{"compound": "CaPb₂O₅", "space_group": "No. 15", "method": "HSE06", "atomic volume [Å^3/atom]": 15.5}
{"compound": "sodium hexafluoroiridate(IV)", "space_group": "No. 162", "system": "(0001) biaxial strain, ε = +0.5%", "method": "MACE-MPA-0 (machine-learned potential)", "atomic volume [Å^3/atom]": 14.3}
{"compound": "BTe₃O₃F₁₅", "space_group": "No. 176", "system": "(0001) biaxial strain, ε = -3%", "method": "PET-OMAD-S+D3(BJ) (machine-learned potential)", "atomic volume [Å^3/atom]": 14.5, "experiment": "unstrained BTe3O3F15 (P63/m): volume 15.40 Å³/atom (diffraction)"}
{"compound": "lanthanum lutetium oxide", "space_group": "No. 167", "method": "SevenNet-l3i5+D3(BJ) (machine-learned potential)", "atomic volume [Å^3/atom]": 14.5}
{"compound": "IrSnTe₄", "space_group": "No. 10", "system": "P2/m-ordered, unlike-pair fraction 67%", "method": "PBEsol", "atomic volume [Å^3/atom]": 26.6}
{"compound": "CBr₂Se₄", "space_group": "No. 33", "method": "rVV10", "atomic volume [Å^3/atom]": 27.0, "experiment": "volume 26.82 Å³/atom (diffraction)"}
{"compound": "Co2Al2Pb", "space_group": "P-3m1", "method": "PET-OMat-S (machine-learned potential)", "atomic volume [Å^3/atom]": 15.8}
{"compound": "La2Ni4InSi3", "space_group": "P-4m2", "system": "-1.5% uniaxial strain along [100]", "method": "r2SCAN", "atomic volume [Å^3/atom]": 17.0}
{"compound": "AlGeTaO₆", "space_group": "No. 102", "method": "PBEsol", "atomic volume [Å^3/atom]": 10.0}
{"compound": "Ge7Si", "space_group": "P-4m2", "system": "+2% uniaxial strain along [100]", "method": "Tersoff (force field)", "atomic volume [Å^3/atom]": 22.6}
{"compound": "Cs₃SO₄H", "space_group": "No. 215", "system": "+1% strain applied along the [111] axis", "method": "PET-OMat-S (machine-learned potential)", "atomic volume [Å^3/atom]": 24.8}
{"compound": "Mn₄Fe₃Ni", "space_group": "No. 115", "method": "HSE06", "remark": "doubtful", "atomic volume [Å^3/atom]": 14.2}